Simulation summary

formula & symmetry & case & method & calculated band gap [eV] & observed \\
\hline
rhombohedral Al$_{4}$C$_{3}$ & - & -3% biaxial strain parallel to (10-10) & r²SCAN & 1.3 & unstrained Al4C3 (R-3m): band gap 2.3 eV (single crystal, optical absorption) \\
tetragonal VMnGa & I4mm, no. 107 & constrained to the VMnAl lattice & SCAN+rVV10 & 0.0 & - \\
orthorhombic Mg$_{2}$GeO$_{4}$ & Cmc2$_{1}$, no. 36 & - & DD-PBE0+SOC & 6.5 & Mg2GeO4 (spinel, Fd-3m): optical gap 5.1 eV (film, spectroscopic ellipsometry) \\
trigonal CaScAu$_{2}$Ga$_{2}$ & P-3m1, no. 164 & at 8 gigapascals & r²SCAN & 0.0 & - \\
monoclinic GaAl$_{3}$As$_{2}$PSb & Pm, no. 6 & - & LDA & 0.2 & - \\
hexagonal MgAg$_{2}$Zn$_{3}$ & P6/mmm, no. 191 & - & r²SCAN & 0.0 & - \\
orthorhombic SrPdAgGe$_{2}$ & F222, no. 22 & - & HSE06 & 0.0 & - \\
tetragonal Al$_{2}$CO & I-42d, no. 122 & - & DSH & 3.4 & - \\
Mo2IrSi3 & P4/mmm & +2% biaxial strain in the (110) plane & HSE03 & 0.0 & - \\
wurtzite BP & - & biaxially strained by +1.5% in the (10-10) plane, cell otherwise fixed & PBEsol & 0.9 & unstrained BP (phase not stated): band gap 2.1 eV (indirect, approximate) \\
tetragonal Rb$_{2}$MnF$_{5}$Br & I4mm, no. 107 & - & HSE06 & 2.7 & - \\
cubic ScIrCoGa & F-43m, no. 216 & - & vdW-DF3-opt1 & 0.0 & - \\
tetragonal Sc$_{2}$MoZn$_{5}$ & I4mm, no. 107 & - & HSE06 & 0.0 & - \\
trigonal Cs$_{6}$OTe$_{2}$ & P-3m1, no. 164 & - & LDA & 1.5 & - \\
Hf2Si & I4/mcm & -2% uniaxial strain along [110] & PBEsol & 0.0 & - \\
triclinic In$_{2}$GaAlSb$_{3}$As & P1, no. 1 & - & HSE06 & 0.8 & - \\